First-principles data

Ca1 Cl6 Hf1 (R-3); HSE06; calculated band gap 5.48 eV
La2 Mn1 O6 Zn1 (R-3); r²SCAN; enthalpy of formation -2.90 eV atom⁻¹
MnFe2B4 (Immm); PBEsol; wavenumber of the lowest-lying optical phonon at the Brillouin zone centre (negative if imaginary) 160.9 cm^-1
Zr6IrBiSb (P-62c); PET-OMat-S (machine-learned potential); S-wave velocity of the polycrystalline material 2.320 km/s; elastic-constant Debye temperature T_D 273.9 K
In1 Sb1 Se2 (P4/mmm); RPA@r2SCAN; enthalpy of formation -0.26 eV atom⁻¹
TaP (I41md); LDA; V/N 15.2 Å³/atom
Zn6S5Se (P31m); PET-OMat-S (machine-learned potential); enthalpy of formation -0.80 eV atom⁻¹
K2HgF6 (Fm-3m); r²SCAN; V/N 16.0 Å³/atom
Al6 Ir1 Ni1 Ru4 (P4mm); LDA (remark: doubtful: it includes the strain energy of another functional's geometry); enthalpy of formation -0.72 eV atom⁻¹
In5Ga3As8 (Pmm2), Pmm2 order with 38% unlike pairs; SevenNet-l3i5 (machine-learned potential) (remark: without LO-TO splitting); top zone-centre optical mode 227 cm^-1
P1 Sb2 Te3 (Cm); rVV10; V/N 31.7 Å³/atom
cubic TiLaO3 (Pm-3m); PBEsol; wavenumber of the lowest-lying optical phonon at the Brillouin zone centre (negative if imaginary) 73.00 cm^-1
Ni1 Os2 Pd1 Sn4 Ta4 (I-4); HSE06; V/N 19.3 Å³/atom
Hf1 Lu2 Mg1 O6 (R3); MS0; m_e* 0.47 m₀
Ag8 Pb1 (I4/mmm); r²SCAN; Voigt–Reuss–Hill shear modulus 23.11 GPa; Young's modulus (Voigt–Reuss–Hill average) 63.82 GPa; C11 122.9 GPa; C12 62.33 GPa; C13 80.34 GPa; C33 110.2 GPa
Ti2V2Si2C (Cm), at 12 GPa; PBEsol; DOS near E_F (about ±0.2 eV) 0.629 states/eV per atom
TaGe (Cmmm); WC; DOS near E_F (about ±0.4 eV) 0.836 states/eV per atom
C6 Fe1 Ge2 N6 (P-3); optB88-vdW (remark: doubtful: the cell's symmetry or starting geometry may have kept it from a lower structure); calculated band gap 3.60 eV
B2 PdCu (Pm-3m); SevenNet-l3i5 (machine-learned potential); V/N 13.7 Å³/atom; vs observed: volume = 13.34 Å³/atom (diffraction)
ordered Al0.5Ga0.5Te (P4/nmm), (001) biaxial strain, ε = -1%; HSE06; calculated band gap 0.00 eV
tetragonal YNbO4 (I41/a), (001) biaxial strain, ε = -2%; r²SCAN; lattice parameter along the a axis 5.095 angstrom; unit-cell parameter c 11.13 angstrom; crystallographic density D_x 5.650 g/cm^3; average nearest-neighbor distance 1.937 angstrom; shortest bond length from O to its first coordination sphere 1.866 angstrom; maximum first-shell bond length around oxygen 1.866 angstrom; vs observed: unstrained YNbO4 (fergusonite, tetragonal, I41/a): density = 5.7 g/cm³ (natural mineral); unstrained YNbO4 (fergusonite-(Y), scheelite type, I41/a): a = 5.16, c = 10.89 Å
Al1 B2 N2 Sb1 (Imm2); HSE06 (remark: doubtful: it relaxed to a cell whose proportions differ from the given one's by over 8%); enthalpy of formation -0.36 eV atom⁻¹
Hg1 Na1 Se1 (C2/m); MACE-MPA-0 (machine-learned potential) (remark: doubtful: it relaxed to a cell whose proportions differ from the given one's by over 8%); enthalpy of formation -0.60 eV atom⁻¹
GaSe (Fm-3m); PBEsol; incompressibility 71 GPa; vs observed: GaSe (P-6m2): bulk modulus = 35.5 GPa (synchrotron X-ray diffraction in a diamond anvil cell)